Calculated properties

## YAgZrS4 (space group Imma)
DFT (LDA) results
calculated direct band gap: 0.444 eV

## MnNa2SnTe4 (space group No. 81)
DFT (PBEsol) results
atomic volume: 35 A^3/atom

## ordered In0.5Ga0.25Al0.25Sb0.75As0.25 (space group No. 1)
DFT (r2SCAN) results
atomic volume: 30 A^3/atom

## CaCuLaZn (space group No. 156)
optPBE-vdW results
remark: doubtful
average Fermi velocity: 2.234 10⁵ m/s

## Y5ScSe3S3 (space group Cm)
DFT (PBEsol) results
B0: 93 GPa

## Cu2SSiTe2 (space group No. 8)
DFT (r2SCAN) results
calculated electronic band gap: 0.0 eV

## Mg5S4Te (space group I-4m2), -1% biaxial strain in the (001) plane
MACE-MPA-0 (machine-learned potential) results
energy difference ΔE with respect to the unstrained lattice: 0.694 meV/atom
mean in-plane stress (negative in compression): -0.447 GPa

## L12 Cu3Pt, biaxial ε∥ = +1.2%, (001) plane
DFT (LDA) results
remark: doubtful
average Fermi velocity: 5.637 10⁵ m/s

## Sb2V (space group No. 140), fixed FeSb2 cell
DFT (PBEsol) results
DOS within ~0.2 eV of EF: 0.828 states/eV per atom

## H2Mg2O3 (space group No. 164), ε = -3% along [11-20], all other strain components zero
PET-OMAD-S+D3(BJ) (machine-learned potential) results
remark: without LO-TO splitting
ω_max(Γ): 3749 cm⁻¹

## Li2NaP (space group No. 160)
DFT (PBEsol) results
atomic volume: 19 A^3/atom

## C2ClFLa2N4 (space group No. 6)
PET-MAD-S 1.6 (machine-learned potential) results
Debye temperature from elastic constants: 362.1 K

## SnSiS2Se2 (space group C2)
DD-PBE0 results
calculated direct band gap: 3.077 eV

## Al2BCo2La (space group No. 123)
DFT (r2SCAN) results
DOS within ~0.2 eV of EF: 0.440 states/eV per atom
spin polarization around the Fermi energy: 19.14 %
maximum site-projected spin moment: 0.809 μB

## KSiTl (space group No. 187)
DFT (r2SCAN) results
DOS within ~0.2 eV of EF: 0.077 states/eV per atom

## Br2Cl4Cs2Te (space group No. 139)
HISS results
lowest ω_opt(Γ) (< 0 if imaginary): 24.12 cm⁻¹

## Co3HfIn3Zn3Zr2 (space group No. 44), biaxial ε∥ = +0.5%, (001) plane
HSEsol results
atomic volume: 16 A^3/atom

## Ca4F4SSe (space group No. 65)
DFT (PBEsol) results
electron effective mass m*: 0.60 m0

## W3Ru (space group Immm), on the lattice of V3Ru
SevenNet-l3i5 (machine-learned potential) results
lowest ω_opt(Γ) (< 0 if imaginary): 61.99 cm⁻¹

## K2NiF4-type Ba2O4Sn
DFT (LDA) results
lowest ω_opt(Γ) (< 0 if imaginary): 94.94 cm⁻¹

## chalcopyrite AgGaS2 (space group No. 122)
DFT (PBEsol) results
remark: without LO-TO splitting
ω_max(Γ): 352 cm⁻¹
experiment: highest zone-centre phonon 368 cm⁻¹ (a transverse E mode)

## BW2 (space group No. 140), +4.5% uniaxial strain parallel to [100]
hybrid DFT (HSE06) results
lowest ω_opt(Γ) (< 0 if imaginary): -83.37 cm⁻¹

## RuPtRhAl3 (space group Amm2)
BEEF-vdW results
calculated electronic band gap: 0.0 eV

## ordered Sn0.125Ge0.125Si0.75 (space group No. 25), at a pressure of 2 GPa
MS2 results
atomic volume: 22 A^3/atom

## Al3CuSi2Y3 (space group No. 189)
DFT (PBEsol) results
atomic volume: 19 A^3/atom

## W3Si4 (space group I4/mmm)
r2SCAN+rVV10+SOC results
DOS within ~0.2 eV of EF: 0.167 states/eV per atom

## CaLaTi2O6 (space group R32)
DFT (PBEsol) results
atomic volume: 12 A^3/atom

## AlF6La (space group No. 148)
DFT (PBEsol) results
Voigt–Reuss–Hill shear modulus: 15.93 GPa
E_Hill: 26.40 GPa
single-crystal elastic constant C11: 28.06 GPa
single-crystal elastic constant C12: -18.29 GPa
single-crystal elastic constant C13: 3.85 GPa

## Ba4O3 (space group No. 215), biaxial ε∥ = +3.6%, (111) plane
mBEEF results
calculated direct band gap: 0.619 eV

## Pb4SnTe7Zn2 (space group No. 160)
HISS results
calculated electronic band gap: 0.0 eV

## AgBaZn2 (space group No. 225)
DFT (PBEsol) results
DOS within ~0.2 eV of EF: 0.794 states/eV per atom
average Fermi velocity: 4.478 10⁵ m/s
isotropically averaged Drude plasma energy: 4.680 eV
directionally averaged resistivity–mean free path product: 11.01 10⁻¹⁶ Ω m²

## TiNbVW (space group F-43m)
DFT (r2SCAN) results
lowest ω_opt(Γ) (< 0 if imaginary): 163.6 cm⁻¹